Simulation summary

formula, symmetry, system, theory, result, experiment
TlBi₇Sc₈(BO₃)₁₆, "R-3, no. 148", -, r²SCANh, volume per atom 11 Å³ per atom, -
AgMgSeI, "Pca2₁, no. 29", -, HSE06, theoretical energy band gap 3.1 eV, -
La₂ScZrN₄, "P2/m, no. 10", -, r2SCAN, magnetization M 0.0 μB per atom, -
Sc₅Ta₂N₈, "Immm, no. 71", -, r2SCAN, formation enthalpy -1.9 eV/atom, -
MoSiO₂(PO₄), "P2₁/c, no. 14", -, r²SCAN+U+rVV10, theoretical minimum direct band gap 4.46 eV; theoretical band gap including spin-orbit coupling 4.40 eV, -
calcium magnesium carbonate, "P-4n2, no. 118", -, r2SCAN, bulk modulus 64 GPa, CaMg(CO3)2 (R-3): bulk modulus = 94.8 GPa (Voigt-Reuss-Hill average of ultrasonic constants)
CuScO₃, "Pnma, no. 62", (111) slab, r2SCAN, E_surf 1.4 J m⁻², -
Th₃ZrNi₄, "Pmm2, no. 25", -, r2SCAN, formation enthalpy -0.4 eV/atom, -